Computed values

Formula & Space group & System & Theory & Remark & Result & measured \\
\hline
BaAl₂SnO₆ & P4/mmm & at 8 GPa & DFT-LDA & - & atomic volume 10.1 Å3/atom & - \\
Ta2ZnC & R-3m & - & HSE06 hybrid DFT & without LO-TO splitting & maximum zone-center phonon frequency (no LO-TO splitting) 704 cm⁻¹ & - \\
D019 Ti₃Sn & - & +1.5% uniaxial strain along [0001], other dimensions held & DFT (PBEsol) & doubtful: the average over energy may be far from the value at the Fermi level itself, and can even change the other way & near-Fermi-level density of states (DOS, window half-width ≈ 0.2 eV) 1.099 states/eV per atom & - \\
CoAg7 & Fm-3m & - & HSE06 hybrid DFT & not the ground state & formation energy from the elements 0.04 eV atom⁻¹ & - \\
MgSnN2 & R-3m & - & mTASK & - & calculated smallest direct gap 3.411 eV & MgSnN2 (alloy, Fm-3m): band gap 2.3 eV \\
Lu₂NbVO₈ & C2 & at 4.5 GPa & HSE06 hybrid DFT & - & calculated smallest direct gap 4.133 eV; median energy of optical transitions 8.949 eV & - \\
MoCrIr₆ & P4/mmm & - & DFT (PBEsol) & - & magnetization M 0.23 μ_B/atom & - \\
Mg2Cd3ZnS6 & P2/m & -3% uniaxial strain along [001], other dimensions held & HSE06@PBE & doubtful: the cell's symmetry or starting geometry may have kept it from a lower structure & calculated E_g 1.08 eV & - \\
Tl₂CrF₆ & P3̄m1 & - & DFT (PBEsol) & - & formation energy from the elements -2.22 eV atom⁻¹ & - \\
C₇H₃F₂N & P2₁/m & - & SevenNet-l3i5+D3(BJ) (machine-learned potential) & - & atomic volume 11.4 Å3/atom & volume 11.80 Å³/atom (172 K, diffraction) \\
ZnAlPSe & R3m & - & r2SCAN+SOC & - & calculated E_g 2.41 eV & - \\
I (elemental iodine) & I4/mmm & - & rev-vdW-DF2 & - & atomic volume 37.9 Å3/atom & I (Cmce): volume 41.15 Å³/atom (100 K, diffraction) \\
Pb5SnS6 & P2/m & at 3 GPa & r2SCAN meta-GGA & - & lattice parameter a 7.174 angstrom; unit-cell parameter b 4.141 angstrom; unit cell dimension c 10.14 angstrom; ρ 7.424 g/cm³; average nearest-neighbor distance ⟨d_NN⟩ 2.912 angstrom; minimum first-shell distance around S 2.884 angstrom & - \\
Co₃Pd₂ & P3̄m1 & - & BEEF-vdW & - & magnetization M 1.08 μ_B/atom & - \\
ScBi3Fe2O9 & C2/m & - & HSE06 hybrid DFT & - & magnetization M 0.67 μ_B/atom & - \\
Cs₂Cu₂HfSe₄ & P2 & C222 order with 100% unlike pairs & HSE06 hybrid DFT & - & calculated E_g 2.82 eV & - \\